{"compound": "N3Ta2V", "space_group": "R32", "method": "GGA-PBEsol", "volume per atom [Å³/atom]": 10}
{"compound": "AsB2N", "space_group": "P-4m2", "system": "-1.6% uniaxial strain along [001]", "method": "optPBE-vdW", "volume per atom [Å³/atom]": 10}
{"compound": "AlCo4Si3", "space_group": "Im-3m", "method": "PET-OMat-S (machine-learned potential)", "volume per atom [Å³/atom]": 11}
{"compound": "Cd3MgSTe3", "space_group": "Cm", "method": "GGA-PBEsol", "volume per atom [Å³/atom]": 31}
{"compound": "SrHfNbVO8", "space_group": "Cm", "method": "HSE12s+SOC", "volume per atom [Å³/atom]": 16}
{"compound": "N4RuVZr2", "space_group": "P3m1", "method": "GGA-PBEsol", "volume per atom [Å³/atom]": 11}
{"compound": "LaPtRh", "space_group": "Imma", "method": "GGA-PBEsol", "volume per atom [Å³/atom]": 19}
{"compound": "N2O", "space_group": "Pnma", "method": "HSE06+D3", "volume per atom [Å³/atom]": 16}
{"compound": "Hf3TaBi2P2", "space_group": "P3m1", "method": "PET-OMAD-S (machine-learned potential)", "volume per atom [Å³/atom]": 20}
{"compound": "Ge2Zr", "space_group": "P2_1/m", "experimental value": "Ge2Zr (Cmcm): volume = 17.78 Å³/atom (diffraction)", "method": "GGA-PBEsol", "volume per atom [Å³/atom]": 18}
{"compound": "Ag3BiSe4", "space_group": "C2/m", "method": "SevenNet-0 (machine-learned potential)", "volume per atom [Å³/atom]": 24}
{"compound": "N2OZr2", "space_group": "C2/m", "method": "GGA-PBEsol", "volume per atom [Å³/atom]": 14}
{"compound": "VPt", "space_group": "P4/nmm", "experimental value": "VPt (P4/mmm): volume = 14.08 Å³/atom (diffraction)", "method": "HSE", "volume per atom [Å³/atom]": 14}
{"compound": "Ag2InGaTe4", "space_group": "I-4", "system": "at 8 GPa", "method": "MS0", "volume per atom [Å³/atom]": 28}
{"compound": "GeLi2S4Zn", "space_group": "I-42m", "experimental value": "GeLi2S4Zn (Pc): volume = 19.84 Å³/atom (296 K, diffraction)", "method": "vdW-DF-cx", "volume per atom [Å³/atom]": 20}
{"compound": "AgAlTe3Zn", "space_group": "P1", "method": "HSE", "volume per atom [Å³/atom]": 30}
{"compound": "zinc-blende MgTe", "system": "+2.4% biaxial strain in the (001) plane", "experimental value": "unstrained MgTe (P63mc): volume = 32.42 Å³/atom (diffraction)", "method": "MACE-MPA-0+D3(BJ) (machine-learned potential)", "volume per atom [Å³/atom]": 33}
{"compound": "CdCl6Na2Sr", "space_group": "Fm-3m", "method": "optB88-vdW", "volume per atom [Å³/atom]": 31}
{"compound": "MgTiSiO5", "space_group": "Cc", "method": "r²SCAN", "volume per atom [Å³/atom]": 11}
{"compound": "Cs3H2F", "space_group": "Immm", "system": "-0.75% biaxial strain in the (001) plane", "method": "GGA-PBEsol", "volume per atom [Å³/atom]": 29}
{"compound": "Ga4N3Sb", "space_group": "Pm", "method": "GAM", "volume per atom [Å³/atom]": 17}
{"compound": "Ga2TeSSe", "space_group": "Cc", "method": "SevenNet-l3i5 (machine-learned potential)", "volume per atom [Å³/atom]": 30}
{"compound": "ZrTiAs", "space_group": "I4/mmm", "method": "r²SCAN", "volume per atom [Å³/atom]": 18}
{"compound": "wurtz-stannite CdCu2S4Si", "experimental value": "volume = 19.24 Å³/atom (diffraction)", "method": "HSE", "volume per atom [Å³/atom]": 19}
{"compound": "AlAs4GaIn4P2", "space_group": "Cm", "system": "-1.5% biaxial strain in the (001) plane", "method": "GGA-PBEsol", "volume per atom [Å³/atom]": 25}
{"compound": "InAlCl6", "space_group": "C2", "system": "+1% biaxial strain in the (001) plane", "method": "rVV10", "volume per atom [Å³/atom]": 25}
{"compound": "NbRh", "space_group": "P2_1/m", "experimental value": "NbRh (P4/mmm): volume = 15.38 Å³/atom (diffraction)", "method": "r2SCAN+SOC", "volume per atom [Å³/atom]": 16}
{"compound": "FLaTe", "space_group": "P-6m2", "method": "r²SCAN", "volume per atom [Å³/atom]": 24}
{"compound": "HgTe", "space_group": "F-43m", "experimental value": "volume = 34.01 Å³/atom (diffraction)", "method": "BLYP", "volume per atom [Å³/atom]": 39}
{"compound": "F6FrOs", "space_group": "R-3m", "system": "-2% biaxial strain in the (10-10) plane", "method": "r²SCAN", "volume per atom [Å³/atom]": 19}
{"compound": "Ir2Sn2Zn", "space_group": "P-3m1", "method": "MACE-MPA-0 (machine-learned potential)", "volume per atom [Å³/atom]": 18}
{"compound": "CdMgSTe", "space_group": "R3m", "method": "GGA-PBEsol", "volume per atom [Å³/atom]": 28}